Computed values

2H-tin disulfide (space group P-3m1, no. 164) | PBEsol+D3 (remark: without LO-TO splitting) | highest zone-center phonon: 339 cm⁻¹; vs experiment: highest zone-centre phonon 339 cm⁻¹ (single crystal, room-temperature far-infrared reflectivity)
Cs2MnSn3O9 (space group P63/mmc, no. 194) | r2SCAN | magnetic moment: 0.00 μB per atom
ordered NiSi0.75Ge0.25 (space group Pm, no. 6) | GFN1-xTB (tight binding) (remark: doubtful: it relaxed to a cell whose proportions differ from the given one's by over 8%) | lowest optical phonon at the zone centre (negative if imaginary): 77.35 cm⁻¹
NaLaSn2O6 (space group I-42m, no. 121), -2% biaxial strain in the (110) plane | MACE-MPA-0 (machine-learned potential) | volume: 12.9 Å³ per atom
rutile zinc fluoride (space group P42/mnm, no. 136) | r2SCAN | lowest optical phonon at the zone centre (negative if imaginary): 58.09 cm⁻¹ | mean electronic relative permittivity: 2.417 | long-wavelength refractive index (mean over directions): 1.555 | birefringence (extraordinary less ordinary index): 0.032; vs experiment: refractive index 1.497 (rutile, single crystal)
TaW2N3 (space group P-6m2, no. 187), +2% biaxial strain in the (0001) plane | PBE | strain normal to the (0001) plane: -1.317 %
InGaO3 (space group R-3, no. 148), +2% biaxial strain in the (0001) plane | SevenNet-l3i5+D3(BJ) (machine-learned potential) (remark: without LO-TO splitting) | highest zone-center phonon: 606 cm⁻¹
MnFePdNi5 (space group P4/mmm, no. 123) | PET-OMat-S (machine-learned potential) | volume: 11.8 Å³ per atom
MnBi (manganese bismuth) (space group P63/mmc, no. 194), -2.25% biaxial strain in the (11-20) plane | LDA | lattice constant a: 4.084 Å | lattice constant c: 5.379 Å | density: 11.06 g/cm³ | mean distance to the nearest neighbour: 2.706 Å | shortest distance from Mn to its first shell of neighbours: 2.689 Å | longest distance from Mn to its first shell of neighbours: 2.742 Å; vs experiment: unstrained MnBi (NiAs type, P63/mmc): a = 4.26, c = 6.08 Å; unstrained MnBi (low-temperature phase (LTP), P63/mmc): density 9.013 g/cm³ (calculated from unit cell)
La2FeAlO6 (space group I4/m, no. 87), +1.5% biaxial strain in the (110) plane | MACE-MPA-0 (machine-learned potential) | volume: 12.0 Å³ per atom
GdBGeO5 (space group P31, no. 144) | PBE+U | largest spin moment on one atom: 6.840 μB
Sc3Y3AlN7 (space group Cm, no. 8) | r2SCAN | formation energy: -1.90 eV per atom
LuScFe4O8 (space group C2/m, no. 12) | PET-OMat-S (machine-learned potential) (remark: not the ground state) | lowest optical phonon at the zone centre (negative if imaginary): 61.56 cm⁻¹
ordered Sc0.5Al0.5N (space group C2/m, no. 12), +1.5% shear strain between [010] and [100] | LDA | theoretical band gap: 0.58 eV
ordered GaP0.2As0.8 (space group Cm, no. 8) | TPSS | hole mass (harmonic mean over directions): 0.118 m_e
Cd2Ti2P3Cl3 (space group C2/m, no. 12) | PBE+D3(BJ) (remark: doubtful) | hole mass (harmonic mean over directions): 0.732 m_e
HfZr3WC5 (space group R3m, no. 160), -1.5% uniaxial strain along [11-20] | PET-OMAD-S (machine-learned potential) | volume: 11.9 Å³ per atom
Ba2SnPbO6 (space group P4/mmm, no. 123) | SevenNet-0 (machine-learned potential) | bulk modulus: 112 GPa
ordered LiTa0.5Nb0.5O3 (space group R3, no. 146), R3 order with 50% unlike pairs | LDA | volume: 11.3 Å³ per atom
Ba2SrTi3O9 (space group P4mm, no. 99), +2.4% biaxial strain in the (001) plane, other dimensions held | PET-OMat-S+D3(BJ) (machine-learned potential) | energy relative to the unstrained cell: 16.64 meV/atom | mean in-plane stress, positive in tension: 8.189 GPa
Pt3PdGe4 (space group Pm, no. 6), +1% uniaxial strain along [010] | PBE | density of states within about 0.2 eV of the Fermi level: 0.278 states/eV per atom | energy relative to the unstrained cell: 0.629 meV/atom | uniaxial stress, positive in tension: 1.088 GPa
Mg2CdZnS4 (space group P3m1) | PW91 (remark: doubtful: it includes the strain energy of another functional's geometry) | formation energy: -1.10 eV per atom
HfMnGe (space group P-62m), +1.5% uniaxial strain along [0001], other dimensions held | vdW-DF-cx | density of states within about 0.2 eV of the Fermi level: 0.834 states/eV per atom | spin polarisation near the Fermi level: -14.97 % | largest spin moment on one atom: 2.405 μB
LiTi2O4 spinel | PBEsol | density of states within about 0.4 eV of the Fermi level: 0.334 states/eV per atom
TiFe3Co2 (space group Cmmm, no. 65) | PET-OMat-S (machine-learned potential) | lowest optical phonon at the zone centre (negative if imaginary): 127.6 cm⁻¹
rutile germanium dioxide | LAK | volume: 9.5 Å³ per atom; vs experiment: volume 9.23 Å³/atom (diffraction)
Hf3SnO8 (space group Amm2) | PBE | longest distance from Sn to its first shell of neighbours: 2.082 Å
Zr3Mn3Bi2 (space group R32, no. 155) | SevenNet-0 (machine-learned potential) | shear modulus (Hill average): 33.33 GPa | Young's modulus (Hill average): 88.51 GPa | elastic constant C11: 133.3 GPa | elastic constant C12: 75.99 GPa | elastic constant C13: 49.41 GPa | elastic constant C33: 153.7 GPa
ZrSi3C2Ge2 (space group Cm, no. 8) | PBE | density of states within about 0.2 eV of the Fermi level: 0.133 states/eV per atom
RuCoAl2 (space group Fm-3m, no. 225) | PBE | formation energy: -0.62 eV per atom
6H-silicon carbide | non-SCC DFTB (tight binding) | energy relative to the R3m structure: -1.07 meV/atom
AuCuSn2 (space group P-3m1, no. 164), -1.5% uniaxial strain along [1-100] | PET-OMAD-S (machine-learned potential) | energy relative to the unstrained cell: 0.898 meV/atom | uniaxial stress, positive in tension: -0.927 GPa